## Pr3PS2 (Immm)
r2SCAN results
E_f: -2.18 eV per atom

## ZrSb (Cmcm)
r2SCAN results
E_f: -0.81 eV per atom

## Zr4Os2N (Fd-3m)
r2SCAN results
volume per atom: 17.0 Å3/atom

## CoRhAs (Pnma)
r2SCAN results
volume per atom: 12.9 Å3/atom
experimental value: volume 12.99 Å³/atom (diffraction)